Y3Ni (Pnma): theory against experiment

### Debye temperature
| source | value | notes |
|---|---|---|
| r²SCAN | 221 K | calculated |
| lab | 219 K | cementite Fe3C-type orthorhombic, ceramic, calorimetric, low-temperature heat capacity fit |

### Band gap
| source | value | notes |
|---|---|---|
| GGA-PBE | 0.00 eV | calculated |
| HSE | 0.00 eV | calculated |
| GGA-PBEsol | 0.00 eV | calculated |
| r²SCAN | 0.00 eV | calculated |
| LDA | 0.00 eV | calculated |
| lab | 0 eV | metallic, no gap |